Computed values

## AlRu2Nb (space group P4/mmm), (110) face, film thickness 8.7 Å
PBE results
DOS near EF (about ±0.2 eV): 0.515 states/eV per atom

## tungsten (W), slab cut parallel to the (001) plane, ≈8 Å thick, W → Ag substitution at the outermost W sites
PBEsol results
DOS near EF (about ±0.2 eV): 0.903 states/eV per atom

## silicon ditelluride (SiTe2) (space group I-42d), (110) face, film thickness 11.1 Å
PBE0@PBE results
electron affinity χ: 4.0 eV

## WC-type vanadium nitride (space group P-6m2)
PBEsol results
volume per atom: 8 Å^3/atom
expt.: VN (Fm-3m): volume = 8.79 Å³/atom (diffraction)

## gold(I) sulfate (Au2SO4) (space group Fddd), nanosheet, 4L
PBE+D3(BJ) results
electron affinity χ: 4.5 eV

## VTaO5 (space group P2/m)
PBEsol results
volume per atom: 12 Å^3/atom
expt.: VTaO5 (Pnma): volume = 16.19 Å³/atom (diffraction)

## CuPt-ordered Ga0.5Al0.5As
PBE results
remark: doubtful: it includes the strain energy of another functional's geometry
formation energy per atom: -0.4 eV/atom

## SnSi2 (space group Imma), (110) face, H-terminated 9.7 Å slab
rev-vdW-DF2 results
VBM depth below vacuum: 4.8 eV

## Sn4PbTe5 (space group I4/mmm), neutral Sn vacancy defect (site 2 of 2), 30-atom cell, chemical potentials of the pure elements
r2SCAN results
ΔEf: 1.1 eV

## Hf3TiCN3 (space group P4mm), (110) surface, 9.0 Å film
r2SCAN+rVV10 results
remark: doubtful: it includes the strain energy of another functional's geometry
surface energy per unit area: 1.9 J/m^2

## PbF2 (space group Fm-3m), (111) surface, 6.9 Å film
HSE06@PBE results
calculated direct gap Eg,dir: 6.036 eV
expt.: bulk PbF2 (CaF2 type, Fm-3m): band gap = 5.0 eV (approximate)

## SnCuAg2 (space group Pmn21), (100) face, film thickness 6.9 Å
optB88-vdW results
remark: doubtful: it includes the strain energy of another functional's geometry
surface energy per unit area: 0.8 J/m^2

## B33 NiZr (space group Cmcm)
revPBE results
remark: doubtful: it includes the strain energy of another functional's geometry
formation energy per atom: -0.5 eV/atom
expt.: formation enthalpy = -97.1 kJ/mol (powder, calorimetry)

## Ta2VC3 (space group Immm), (010) surface, 8.7 Å film
PBEsol results
surface energy per unit area: 1.7 J/m^2

## zinc silicon nitride (ZnSiN2) (space group P3m1), neutral N vacancy defect (next to 3 Si and 1 Zn), supercell size: 36 atoms
PBE results
remark: doubtful: the moment doesn't fit the electron count, so bands are partly filled on this k-mesh
total magnetic moment per cell: 0.777 μB
largest atomic spin magnetic moment: 0.071 μB

## C14 Os2Hf, (10-10) face, film thickness 4.5 Å
r2SCAN results
remark: doubtful: it includes the strain energy of another functional's geometry
surface energy per unit area: 2.9 J/m^2

## LiPN2 (space group I-42d)
HSEsol results
calculated largest Eg near the Fermi energy: 5.016 eV
calculated highest occupied to lowest unoccupied eigenvalue gap: 5.016 eV

## PtSeTe (space group P3m1)
LDA results
DOS near EF (about ±0.2 eV): 0.336 states/eV per atom

## ordered Ge0.75Si0.25 (space group Imm2), neutral Si on the Ge site (next to 2 Ge and 2 Si), 32-atom supercell, Ge-rich conditions
SCAN results
remark: doubtful: it includes the strain energy of another functional's geometry
ΔEf: -0.1 eV

## Co2VTiSi2 (space group Pmn21)
PBE results
unit-cell edge length a: 3.622 Å
length of lattice vector b: 6.034 Å
c-axis lattice parameter: 6.876 Å

## 2H-molybdenum disulfide (space group P63/mmc), W on the Mo site, 1 in every 8 substituted
PBE+D3(BJ) results
substitution energy: 0.1 eV

## ordered Si0.75Ge0.25 (space group Imm2), C on the Ge site, 1 in every 8 substituted
r2SCAN results
unit-cell edge length a: 3.817 Å
length of lattice vector b: 12.60 Å
c-axis lattice parameter: 6.609 Å
mean dopant–neighbour distance over the 4 closest atoms: 2.047 Å
atomic volume change ΔΩ/Ω0: -4.039 %

## CdZn3Mg2O6 (space group Cm)
PBE+D3 results
direction-averaged hole mass mh (harmonic mean): 0.738 m_0
enthalpy of mixing ΔH_mix from the Cm end members MgZn2O3 and MgCd2O3: 6.760 meV atom⁻¹

## Na3BiO4 (space group I-42m), (100) surface, 13.1 Å film
HSE06@PBE results
calculated band gap: 2.4 eV
expt.: bulk Na3BiO4 (monoclinic, P2/c): band gap = 2.61 eV (powder)

## InAl3AsBi3 (space group Cm), (010) face, film thickness 11.1 Å
HSE06 results
electron affinity χ: 4.0 eV

## SnSiGe2O8 (space group C2)
PBEsol results
mean interatomic distance between silicon and its 4 nearest neighbouring atoms: 1.630 Å
mean interatomic distance between germanium and its 4 nearest neighbouring atoms: 1.753 Å

## Hf2P2S (space group P-3m1), (10-11) face, film thickness 6.2 Å
PBE results
surface energy per unit area: 0.9 J/m^2

## ScLaAs2O8 (space group I-4m2)
MACE-MPA-0 (machine-learned potential) results
volume per atom: 14 Å^3/atom

## BeLiAs (space group P4/nmm), (100) face, film thickness 11.3 Å
HSE06@PBE results
VBM depth below vacuum: 4.5 eV

## 2H-silicon carbide (space group P63mc), In on the Si site, 1 in every 18 substituted
WC results
remark: doubtful: it includes the strain energy of another functional's geometry
substitution energy: 4.2 eV

## Heusler SnFe2Ti, (110) face, film thickness 6.3 Å
r2SCAN results
remark: doubtful: it includes the strain energy of another functional's geometry
surface energy per unit area: 1.7 J/m^2

## boron phosphide (BP) (space group P63/mmc)
HSE06 results
calculated band gap: 0.4 eV
expt.: BP (F-43m): band gap = 2.0 eV (300 K)